[SCAN+rVV10] Ag₂Cu in P4/nmm, tetragonal, Pd replacing Ag (PdAg) (13-fold site), sublattice concentration 1/16 (remark: doubtful: it includes the strain energy of another functional's geometry): substitution energy E_sub = -0.44 eV
[HSE] La3GaO in P4/mmm, (110) surface, 5.3 Å film: calculated E_g = 0.00 eV
[GGA-PBEsol] TiRhPtAu in I-4m2, tetragonal: elastic constant C13 = 192.7 GPa, elastic constant C33 = 333.7 GPa, elastic constant C44 = 126.7 GPa, Poisson's ratio ν_H in the Hill approximation = 0.330, longitudinal acoustic velocity (polycrystalline average) = 4.831 km s⁻¹, transverse elastic wave velocity in the polycrystal = 2.433 km s⁻¹
[r2SCAN+SOC] Zr₃Pd₂In in P4/mmm, tetragonal, Pb replacing In (PbIn), sublattice concentration 1/4: electronic density of states near the Fermi level (within about 0.4 eV) = 0.824 states/eV per atom
[AM05] Ca₂Pt₂Ga in P-1, triclinic, Al replacing Ga (AlGa), sublattice concentration 1/6 (remark: doubtful: it includes the strain energy of another functional's geometry): substitution energy E_sub = -0.11 eV
[r2SCAN+SOC] Zr₄NbC₄ in I4/m, tetragonal: electronic density of states near the Fermi level (within about 0.4 eV) = 0.401 states/eV per atom
[r²SCAN] Al₂WO₆ in P-31m, trigonal: cell volume per atom = 9.3 A^3/atom
[HSE] CaF₂ (calcium difluoride) in P-62m, hexagonal: calculated widest gap in the density of states around E_F = 9.376 eV, calculated energy of the lowest unoccupied state relative to the highest occupied state = 9.376 eV; vs expt.: CaF2 (Fm-3m): band gap 12.0 eV (298 K)
[MACE-MPA-0 (machine-learned potential)] Ni₄Cu₃Al in Pmm2, orthorhombic, neutral Cu vacancy (VCu) (site 3 of 3), relative to the pure elements, supercell of 32 atoms: E_form = 1.33 eV
[r2SCAN+D3(BJ)] In₃Al₂N₂P₃(100) slab in Imm2, orthorhombic, 3.8 Å thick: calculated E_g = 1.16 eV
[r²SCAN] HfRuSb in F-43m, (110) surface, 8.8 Å film: calculated E_g = 0.00 eV
[HSE] Ga₃AlPAs₃ in Pc, monoclinic, Be replacing Al (BeAl), sublattice concentration 1/4: substitution energy E_sub = 1.11 eV
[r²SCAN] La₃Pt₄Zn₄ in C2/m, monoclinic: lattice constant a = 8.577 Å, lattice parameter b = 14.44 Å, c-axis lattice parameter = 4.138 Å
[r²SCAN] MgCdZnO₃ in P2/m, monoclinic, neutral Zn vacancy (VZn) (site 1 of 2), relative to the pure elements, supercell of 24 atoms: E_form = 4.18 eV
[LDA+U] Rb₂MnF₅ in P4/mmm, tetragonal (remark: not the ground state): largest local magnetic moment (spin contribution) = 3.732 μB; vs expt.: ordered moment 3.3 μB (for Mn, give or take 0.1, by neutron diffraction, on a powder)
[optB88-vdW] Ge in P43212, (100) surface, 5.9 Å film, hydrogen-capped: ionization potential (IP) = 5.31 eV